{"formula": "matlockite-type SrFBr", "sg": "P4/nmm", "xc": "PET-OMAD-S (machine-learned potential)", "orientation-averaged phonon thermal conductivity at 300 K [W/(m K)]": 2.380, "lattice thermal conductivity perpendicular to the c axis at 300 K [W/(m K)]": 2.809, "lattice thermal conductivity κ_L along c at 300 K [W/(m K)]": 1.522, "isotropic average of the lattice thermal conductivity tensor at 300 K in the absence of isotopic disorder [W/(m K)]": 2.391}
{"formula": "PdNiIn2", "sg": "Fm-3m, #225", "xc": "LDA", "electronic DOS in a window of about ±0.2 eV centered on the Fermi energy [states/eV per atom]": 0.379, "average v_F [10⁵ m/s]": 9.077}
{"formula": "Mg3SeTe2", "sg": "I-4m2, #119", "xc": "PBEsol+D3", "volume [Å³/atom]": 30}
{"formula": "Pb2TeSe6", "sg": "C2/m, #12", "xc": "r²SCAN", "E_f [eV atom⁻¹]": -0.2}
{"formula": "FeCu2Sn4", "sg": "I4/mmm", "xc": "HSE06", "lowest zone-center optical phonon frequency (negative if imaginary) [cm⁻¹]": -66.38}
{"formula": "MgLa2GaN", "sg": "P4/mmm", "xc": "PBEsol", "calculated E_g [eV]": 0.0}
{"formula": "BaLaN", "sg": "P4/nmm", "xc": "AM05", "volume [Å³/atom]": 31}
{"formula": "Hf3TaN4", "sg": "Pmm2, #25", "xc": "r²SCAN", "cell parameter a [Å]": 3.094, "b lattice parameter [Å]": 5.455, "c-axis lattice parameter [Å]": 5.366, "ρ_calc [g/cm3]": 14.17, "average nearest-neighbor distance ⟨d_NN⟩ [Å]": 2.234, "shortest Hf nearest-neighbour distance [Å]": 2.246}
{"formula": "barium triselenide", "sg": "Cmcm, #63", "xc": "PBEsol+D3(BJ)", "volume [Å³/atom]": 30, "experiment": "BaSe3 (P-421m): volume = 28.15 Å³/atom (diffraction)"}
{"formula": "Ta2Mo2Se5Te3", "sg": "P3m1, #156", "xc": "rVV10", "E_f [eV atom⁻¹]": -0.5}
{"formula": "InGa2SbAs2", "sg": "Imm2, #44", "xc": "HSE06", "calculated direct band gap [eV]": 0.357, "hole effective mass (harmonic mean over directions) [m_0]": 0.066}
{"formula": "Hf3Se2", "sg": "I4/mmm, #139", "case": "+0.5% uniaxial strain along [110]", "xc": "HSE06+D3(BJ)", "lowest zone-center optical phonon frequency (negative if imaginary) [cm⁻¹]": 82.11}